How well do first-principles methods describe NaI (Fm-3m)?

Formation energy: calculated: r2SCAN -1.485 eV/atom; MS2 -1.342 eV/atom; LDA -1.272 eV/atom; PET-MAD (a learned potential that was trained on r²SCAN), at its own relaxed structure and not DFT's -1.489 eV/atom; MACE-MPA-0 (a learned potential that was trained on PBE), at its own relaxed structure and not DFT's -1.278 eV/atom; AM05 -1.239 eV/atom; vdW-DF3-opt2 -1.295 eV/atom; HSE06 -1.41 eV/atom; r²SCAN-L -1.426 eV/atom; PBE -1.28 eV/atom; PBE0 -1.425 eV/atom; HSEsol -1.407 eV/atom; revTPSS -1.353 eV/atom; optB88-vdW -1.36 eV/atom | measured: -288 kJ/mol, or -1.49 eV/atom (formation enthalpy, 298 K); -287.8 kJ/mol, or -1.491 eV/atom (formation enthalpy, 298 K); -287.9 kJ/mol, or -1.492 eV/atom (formation enthalpy, 298 K, thermochemical table); -290 kJ/mol, or -1.5 eV/atom (formation enthalpy, cubic, 298 K)
Shear modulus: calculated: SCAN 9.97 GPa; PBE0 9.01 GPa; optB86b-vdW 10 GPa; PET-OMAD-S+D3(BJ) (machine-learned potential) 10.93 GPa; HSE06 8.92 GPa; PBEsol 9.15 GPa; vdW-DF2 9.18 GPa; PET-OMAD-S (machine-learned potential) 8.7 GPa; r2SCAN 10.1 GPa; MS2 9.78 GPa; LDA 10.73 GPa; OFR2 10 GPa; PBE 8.33 GPa; optB88-vdW 10.1 GPa | measured: 8.4 GPa; 8.5 GPa (polycrystal, 298 K); 8.59 GPa (NaCl structure, polycrystal, 298 K, Voigt-Reuss-Hill average of single-crystal constants, from single-crystal elastic constants)
Melting point: calculated: r2SCAN 839.5 K | measured: 928 K; 935 K; 661 °C, or 934 K (crystal containing minor NaI dihydrate, differential thermal analysis); 933 K (evaluated literature value)
Debye temperature: calculated: SCAN 166 K; PBE0 160 K; PET-OMAD-S+D3(BJ) (machine-learned potential) 173.6 K; r²SCAN+rVV10 174 K; LDA 172.2 K; PBEsol 160.8 K; r²SCAN+D4 171 K; MS2 166 K; AM05 151 K; r2SCAN 169 K; rVV10 165 K; revPBE 145 K; BLYP 146 K; HSE06 160 K | measured: 164 K (cubic, single crystal)
Young's modulus: calculated: PBEsol 23.3 GPa; r²SCAN+rVV10 27.7 GPa; HSE06 22.5 GPa; MS2 24.5 GPa; B3LYP 20.6 GPa; r2SCAN 25.3 GPa; PBE 21.11 GPa; PBE0 22.7 GPa; vdW-DF2 23.2 GPa; LDA 27.48 GPa; AM05 20.3 GPa; revPBE 17.9 GPa; SCAN 25 GPa; HSEsol 24.3 GPa | measured: 21.85 GPa (NaCl structure, polycrystal, 298 K, Voigt-Reuss-Hill average of single-crystal constants, from single-crystal elastic constants); 22 GPa
Poisson's ratio: calculated: PBE0 0.261; revPBE 0.258; r²SCAN+D4 0.254; PET-OMAD-S+D3(BJ) (machine-learned potential) 0.269; r2SCAN 0.254; BEEF-vdW 0.25; SCAN 0.253; PBE 0.267; HSEsol 0.265; PBEsol 0.273; HSE06 0.261; rev-vdW-DF2 0.257; LDA 0.28; OFR2 0.265 | measured: 0.272 (NaCl structure, polycrystal, 298 K, Voigt-Reuss-Hill average of single-crystal constants, from single-crystal elastic constants)